Computed values

formula; symmetry; method; remark; calculated E_gap [eV]; experimental value
monoclinic Al5As3Se3; Cm; G0W0 with spin-orbit coupling; -; 2.6; -
tetragonal Sr2GaTaO6; I4/m; hybrid DFT (HSE06); -; 5.7; -
rhombohedral CdZnTeSe; R3m; HSE06+D3; -; 1.7; -
Nd4TiSn3O14; R-3m; DFT (r2SCAN); 4f levels left out; 3.4; -
epsilon-InSe; P-6m2; hybrid DFT (HSE06); -; 1.1; band gap = 1.31 eV (4 K, near-band-edge photoluminescence peak)
monoclinic Zn16PbSi16Sb31; C2; HSEsol; -; 0.0; -
perovskite-type LuRh3B; -; DFT (r2SCAN); -; 0.0; -
orthorhombic MgInCrSe4; Imma; hybrid DFT (HSE06); -; 1.8; -
monoclinic Gd24BiGa7O48; Cm; DFT (r2SCAN); -; 2.9; -
cubic ordered Sr0.25Ca0.75O; Pm-3m; DFT (r2SCAN); -; 3.9; -
rhombohedral Na2Sb4O11; R-3c; hybrid DFT (HSE06); -; 2.8; -
trigonal Bi4SiSe7; P-3m1; hybrid DFT (HSE06); -; 0.8; -